DFT results

Task: estimate the PBE+D3(BJ) result for a 2D slab of W₂S₃Te (space group Pmn2₁, no. 31) (1L).
Answer: cleaving energy 0.59 J/m²

Task: estimate the BLYP result for bismuth oxysulfide (Bi₂O₂S) (space group I4/mmm, no. 139).
Answer: computed largest spacing between adjacent energy levels near the Fermi level 0.934 eV and computed energy gap between occupied and unoccupied states 0.934 eV

Q: What does optB86b-vdW give for a neutral H interstitial in CrSi (space group P213) (32-atom cell, Si-rich) (remark: doubtful: it includes the strain energy of another functional's geometry)?
A: The formation energy is 0.23 eV.

Task: estimate the rev-vdW-DF2 result for a 2D slab of Ge₂SSe (space group P2₁/m, no. 11) (1L).
Answer: conduction-band effective mass 0.28 m_0

Task: estimate the PBEsol result for WMo₃N₄ (space group P6̄m2, no. 187) (remark: without LO-TO splitting).
Answer: highest phonon wavenumber at q = 0 (without LO–TO splitting) 632 cm^-1

Task: estimate the PBEsol result for La₄MnFe₃Si₄ (space group I4̄2m, no. 121).
Answer: magnetic moment per atom 0.18 μ_B/atom

Q: What does LDA give for D03-ordered triiron aluminide(110) surface (6.0-Å-thick slab)?
A: The magnetic moment per atom is 1.65 μ_B/atom.

Task: estimate the PBEsol result for Al₅InAs₂P₄ (space group P1, no. 1).
Answer: direction-averaged hole mass mh (harmonic mean) 0.289 m_0 and ΔE_mix vs. Cm Al₅InP₆ and Cm Al₅InAs₆ 2.917 meV/atom

Task: estimate the r2SCAN result for ZnSiBi₂ (space group I4̄2d, no. 122).
Answer: E_form 0.20 eV/atom

Q: What does PBEsol give for Mg₃PAs (space group Pmm2, no. 25)?
A: The unit-cell edge length a is 4.230 Å, the b-axis lattice constant is 4.333 Å, the lattice parameter c is 6.202 Å, the crystal density is 2.612 g cm⁻³, the mean nearest-neighbor separation is 2.608 Å and the mean bond length at the P site for 6-fold coordination is 2.605 Å.

Task: estimate the PBE result for GaAl₄P₅ (space group Cm, no. 8).
Answer: unit-cell edge length a 6.742 Å, b-axis lattice constant 3.893 Å and lattice parameter c 16.05 Å

Task: estimate the PBE+D3(BJ) result for a neutral Cu interstitial in GeSi3C3Sn (space group P3m1) (32-atom cell, from the pure elements) (remark: doubtful: it includes the strain energy of another functional's geometry).
Answer: formation energy 1.23 eV

Q: What does PBE give for the point defect Sb(Si) in nickel disilicide (NiSi₂) (space group R3̄m, no. 166) (doped with 12.5% antimony and biaxially strained by -2% in the (111) plane)?
A: The electronic density of states near the Fermi level (within about 0.4 eV) is 0.360 states/eV per atom.

Task: estimate the PBE result for SiGeCOS (space group Cc, no. 9).
Answer: crystal density 3.079 g cm⁻³, mean nearest-neighbor separation 1.828 Å, unit-cell edge length a 9.611 Å, b-axis lattice constant 6.376 Å, lattice parameter c 5.666 Å and β (conventional cell) 92.45 degrees

Q: What does PBE give for a 2D slab of Sn₃GeSe₄ (space group Cm, no. 8) (1L) (remark: doubtful)?
A: The E_vac − E_CBM is 3.46 eV.

Q: What does PBE give for ScIn₂AlN₄ (space group Cmmm, no. 65)?
A: The volume is 11.7 Å3/atom.

Task: estimate the LDA result for a 2D slab of BiSbSTe₂ (space group R3m, no. 160) (2-layer stack).
Answer: computed lowest direct band-gap energy E_dir 0.377 eV

Q: What does WC give for Mg₂SnS₃(101̄0) surface (space group P3̄m1, no. 164) (9.8-Å-thick slab)?
A: The computed electronic band gap is 1.11 eV.

Task: estimate the revPBE result for NaCl-type scandium bismuthide (remark: doubtful: it includes the strain energy of another functional's geometry).
Answer: E_form -0.62 eV/atom

Task: estimate the PBE result for the neutral point defect V(Al) in InGa₂Al₃P₆ (space group P31m, no. 157) (supercell size: 36 atoms).
Answer: average displacement of first-nearest-neighbor atoms away from the defect site -0.047 Å and maximum host-atom displacement 0.184 Å

Q: What does PBE give for the neutral point defect V(Co) in calcite-type cobalt carbonate (supercell size: 40 atoms) (remark: doubtful: the moment doesn't fit the electron count, so bands are partly filled on this k-mesh)?
A: The net μ_spin per cell is 3.478 μ_B and the largest atomic spin magnetic moment is 2.684 μ_B.

Q: What does PBEsol give for the point defect Pb(Zr) in NiAs-type zirconium monotelluride (1/18 substitution)?
A: The unit-cell edge length a is 3.734 Å, the lattice parameter c is 7.882 Å, the ⟨dNN⟩ (dopant site, 6-fold coordination) is 3.069 Å and the lattice volume change on a per-atom basis is 2.266 %.

Q: What does r2SCAN give for Ni₂In₃(101̄0) surface (space group P3̄m1, no. 164) (3.8-Å-thick slab) (remark: doubtful: it includes the strain energy of another functional's geometry)?
A: The surface formation energy is 1.34 J/m².

Task: estimate the HSE06@PBE result for the (11-20) surface of wurtzite ZnO (space group P63mc) (6.6 Å film).
Answer: E_vac − E_CBM 4.54 eV
Measurements on it find an electron affinity of 4.38 eV ((11-20) face).